DFT results

MACE-MPA-0 (machine-learned potential) gives cubic calcium metagermanate perovskite a bulk modulus of 154 GPa. As measured, CaGeO3 (orthorhombic perovskite, Pnma) has a bulk modulus of 194 GPa (single crystal, high-pressure single-crystal X-ray diffraction). PBEsol gives SrPtAl₂ (#166) a bulk modulus of 66 GPa. PBEsol predicts that RhPt₂Bi₄ (#12) has a bulk modulus of 94 GPa. HSE06 predicts that KLiTe (#129) has a bulk modulus of 21 GPa.